First-principles data

With r2SCAN+rVV10, we obtain for Rb<sub>2</sub>PtI<sub>4</sub> (P4/mmm) a lowest optical vibration at Γ of 44 cm⁻¹ and a highest vibration at Γ, with the longitudinal shift of 182 cm⁻¹.
Calculations on Zr2BrCl (R3m) (temperature: 300, doping: 20) with r2SCAN yield a conductivity mass with 10²⁰ electrons per cm³ at 300 K of 1.19 mₑ, a complexity factor with 10²⁰ electrons per cm³ at 300 K of 5.6, a conductivity mass with 10²⁰ holes per cm³ at 300 K of 0.80 mₑ and a complexity factor with 10²⁰ holes per cm³ at 300 K of 1.3.
With r2SCAN with spin-orbit coupling, we obtain for NaSnSb (P63mc) a band gap with spin-orbit coupling in r2SCAN of 0.00 eV.
Calculations on rhombohedral PbZrO3 (R3m) with PBEsol yield a theoretical least direct gap of 3.02 eV.
Calculations on LuAl<sub>2</sub>Si<sub>2</sub> (P-3m1) (compare: mixture) with PBEsol yield a band gap in PBEsol of 0.00 eV.
Calculations on KAlSiO<sub>4</sub> (P31c) with r2SCAN+rVV10 yield a volume of 14 Å³/atom. In experiments on it, the volume is 14.32 Å³/atom (diffraction).
With r2SCAN+rVV10, we obtain for orthorhombic SiP (Cmc21) a theoretical band gap of 1.4 eV. Experimentally, it has a band gap of 1.71 eV.
With r2SCAN, we obtain for ScGa<sub>2</sub>Al<sub>3</sub> (P4/mmm) a width of the hyperbolic range of photon energy of 0.00 eV, a chroma C* of 2, a lightness L* of 87, a redness a* of 1, a yellowness b* of -2 and a least plasma energy over polarisations of 4.56 eV.
With r2SCAN, we obtain for LaRh<sub>3</sub>Si<sub>2</sub> (P6/mmm) a net moment of 0.0 μB/atom.
Calculations on NaLiTe (P6<sub>3</sub>mc) with at 0 K, r2SCAN+rVV10 yield a largest clamped Pockels coefficient r of 7.23 pm/V, a largest clamped n³r of 82.7 pm/V and a clamped n³r over the permittivity along the field in the best direction of 5.51 pm/V.
With r2SCAN, we obtain for Sm<sub>2</sub>VO<sub>4</sub>(PO<sub>4</sub>) (C2/m) a shear modulus of 50 GPa and a Young's modulus of 133 GPa.
Calculations on Li<sub>2</sub>HfN<sub>2</sub> (P-3m1) with PBEsol, averaged at 300 K yield a mean hole mass of 0.57 mₑ.
With r2SCAN, we obtain for KBaVO<sub>4</sub> (Pnma) (remark: without LO-TO splitting) a top optical phonon of 898 cm-1.
With phonons alone in r2SCAN, at 300 K, we obtain for Th<sub>3</sub>Ge<sub>2</sub> (P4/mbm) a mean free path of electrons at 300 K in r2SCAN of 3.7 nm.
Calculations on Ti<sub>3</sub>Ta<sub>2</sub>Sb (P4/mmm) with r2SCAN yield an energy of formation of -0.2 eV/atom.
With r2SCAN, we obtain for CsAlMo<sub>2</sub>O<sub>8</sub> (P-3) an energy of formation of -2.5 eV/atom.
Calculations on YZrNbN3 (P3m1) with PBEsol yield a volume of 12 Å³/atom.
With r2SCAN, we obtain for Ni<sub>2</sub>AlO<sub>4</sub> (Cmmm) an energy of formation of -1.8 eV/atom.
With r2SCAN+rVV10, we obtain for KGa<sub>2</sub>I<sub>3</sub>Br<sub>4</sub> (P-1) a net moment of 0.0 μB/atom.
Calculations on Li<sub>3</sub>Hg<sub>4</sub> (I-43d) with r2SCAN+rVV10 yield a volume of 20 Å³/atom.
With phonons alone in r2SCAN, at 300 K, we obtain for KB<sub>6</sub> (Pm-3m) a mean free path of electrons at 300 K in r2SCAN of 25.3 nm.
With HSE06, we obtain for Na<sub>2</sub>CuNbS<sub>4</sub> (P-42m) a theoretical band gap of 3.0 eV.
Calculations on O3-LiFeO<sub>2</sub> with r2SCAN+U yield a largest atomic moment of 4.00 μB, a magnetisation of 0.00 T and a lead of parallel spins over the best other order of -3 meV per magnetic atom. Measurements on LiFeO2 (tetragonal, I41/amd) find an ordered moment of 4.5 μB (for Fe, 77 K).
Calculations on RbLaNb<sub>2</sub>O<sub>7</sub> (Ima2) with PBEsol yield an energy of formation of -2.9 eV/atom.
Calculations on K<sub>6</sub>MgO<sub>4</sub> (P6<sub>3</sub>mc) with perturbation theory (r2SCAN) yield an electronic permittivity, as AMSET was given it of 2.9.
Calculations on YPdSn (Pnma) with a learned potential, quasi-harmonic to first order, on a structure that the potential relaxed and DFT didn't yield a thermal expansion along c at 300 K by a learned potential of 10.4 10⁻⁶/K.
Calculations on PtSe<sub>2</sub> (Fd-3m) (temperature: 300) with r2SCAN yield a lattice thermal conductivity in its best direction at 300 K by the Boltzmann equation in r2SCAN of 24.88 W/(m K), a lattice thermal conductivity in its worst direction at 300 K by the Boltzmann equation in r2SCAN of 24.88 W/(m K), a ratio of the best direction's lattice thermal conductivity to the worst's at 300 K by the Boltzmann equation in r2SCAN of 1.00, a mean lattice thermal conductivity with one isotope of each element at 300 K by the Boltzmann equation in r2SCAN of 25.62 W/(m K), a mean width of the phonons, as a share of their frequency, at 300 K by the Boltzmann equation in r2SCAN of 0.3 % and a share of the lattice thermal conductivity that is tunnelling between modes at 300 K by the Boltzmann equation in r2SCAN of 1 %.
With r2SCAN, we obtain for TaNiAs<sub>2</sub> (Pnma) a volume of 16 Å³/atom.
Calculations on LuAlSnO<sub>5</sub> (Pbam) with r2SCAN yield a theoretical band gap of 4.3 eV.
Calculations on Li<sub>2</sub>Ge<sub>2</sub>O<sub>5</sub> (Pmn2<sub>1</sub>) with r2SCAN yield a volume of 10 Å³/atom.
Calculations on BaPo(BO3)2 (R-3) with r2SCAN yield a volume of 14 Å³/atom.
Calculations on CdGa2I8 (P-3) with HSE06 yield a theoretical band gap of 2.0 eV.